Computed values

NiBe7B2 (space group I4/mmm), spin polarization neglected; DFT (r2SCAN); shear modulus: 129 GPa; Young's modulus: 303 GPa
BiNbO4 (space group Cc); DFT-PBE; net magnetic moment: 0.0 μB/atom
CoPt (space group Pnma); DFT-PBE; volume: 14 Å³/atom; vs expt.: CoPt (P4/mmm): volume = 13.34 Å³/atom (diffraction)
BaThBr6 (space group Pmma); DFT (r2SCAN); computed least direct gap: 3.00 eV